{"compound": "ordered CdTe0.5Se0.5", "space_group": "Cm", "method": "LDA", "formation energy per atom [eV atom⁻¹]": -0.44}
{"compound": "Li4H3Cl", "space_group": "Pm-3m", "method": "PET-OMAD-S (machine-learned potential)", "formation energy per atom [eV atom⁻¹]": -0.67}
{"compound": "BP", "space_group": "P6_3/mmc", "method": "PBEsol", "formation energy per atom [eV atom⁻¹]": 0.67, "experiment": "BP (F-43m): formation enthalpy = -115.5 kJ/mol (298 K, fluorine combustion calorimetry)"}
{"compound": "WTaN2", "space_group": "P3m1", "method": "r2SCAN", "formation energy per atom [eV atom⁻¹]": -0.45}
{"compound": "SbPS4", "space_group": "I-4", "method": "AM05", "formation energy per atom [eV atom⁻¹]": -0.09}
{"compound": "CuIr3", "space_group": "Pm-3m", "method": "PET-MAD-S 1.6 (machine-learned potential)", "formation energy per atom [eV atom⁻¹]": 0.23}
{"compound": "β-cristobalite SiO2", "space_group": "I-42d", "method": "PBEsol", "formation energy per atom [eV atom⁻¹]": -2.77, "experiment": "SiO2 (amorphous, glass): formation enthalpy = -903.49 kJ/mol"}
{"compound": "ordered Cd0.5Zn0.5S", "space_group": "P6_3mc", "method": "PBEsol", "formation energy per atom [eV atom⁻¹]": -0.69}
{"compound": "AgCuSn2", "space_group": "P3m1", "method": "revPBE+D3(BJ)", "remark": "doubtful: it includes the strain energy of another functional's geometry", "formation energy per atom [eV atom⁻¹]": 0.16}
{"compound": "Cs2SnBr2Cl4", "space_group": "I4/mmm", "method": "r2SCAN", "formation energy per atom [eV atom⁻¹]": -1.71}
{"compound": "Ca2PbN2", "space_group": "I4/mmm", "method": "PET-OMat-S (machine-learned potential)", "formation energy per atom [eV atom⁻¹]": -0.43}
{"compound": "IrS2", "space_group": "P4_2/mnm", "method": "LDA", "formation energy per atom [eV atom⁻¹]": -0.36, "experiment": "IrS2 (Pnma): formation enthalpy = -33 kcal/mol (298 K)"}
{"compound": "MoTaNbC3", "space_group": "I4mm", "method": "MACE-MPA-0 (machine-learned potential)", "formation energy per atom [eV atom⁻¹]": -0.38}
{"compound": "TiMoZrC", "space_group": "P6_3mc", "method": "MACE-MPA-0 (machine-learned potential)", "formation energy per atom [eV atom⁻¹]": -0.29}
{"compound": "8H-SiC", "space_group": "P63mc", "system": "started as P63mc (form 1)", "method": "LDA", "formation energy per atom [eV atom⁻¹]": -0.27, "experiment": "SiC (β, cubic, F-43m): formation enthalpy = -65.3 kJ/mol (298 K)"}
{"compound": "ordered LiI0.75Cl0.25", "space_group": "Pm-3m", "method": "r2SCAN", "formation energy per atom [eV atom⁻¹]": -1.58}